First-principles data

GeSb2Se4 (space group R3m) | DFT-HSE06 | calculated band gap 0.4 eV
MoTaS2Se2 (space group P3m1), neutral S_Ta defect, 24-atom cell, from the pure elements | WC (remark: doubtful: it includes the strain energy of another functional's geometry) | defect formation energy 4.4 eV
InAlBN3 (space group Cm) | DFT-PBEsol | lattice constant a 12.56 Å | lattice constant b 2.918 Å | lattice constant c 7.832 Å
orthorhombic perovskite NaTaO3 (space group Pnma) | MACE-MPA-0 (machine-learned potential) | energy of formation -2.8 eV per atom [measured: formation enthalpy -1378 kJ/mol (orthorhombic perovskite, powder, 298 K, oxide melt solution calorimetry with thermochemical cycle)]
Zn3CdO4 (space group P-43m) | DFT-PBEsol | transverse speed of sound in a polycrystal 2.283 km/s | elastic Debye temperature 328.1 K
B32 NaTl(001) slab, 11.2 Å film | DFT-PBEsol (remark: doubtful) | density of states within about 0.2 eV of the Fermi level 0.442 states/eV per atom
MnSe (space group C2/m), Sb_Se defect, under +2% of biaxial strain in the (11-20) plane, 1 in 18 | MACE-MPA-0 (machine-learned potential) | substitution energy 1.3 eV
PtNiS2 (space group R3m), neutral V_Pt defect, 28-atom cell | DFT (LDA) | density of states within about 0.4 eV of the Fermi level 0.610 states/eV per atom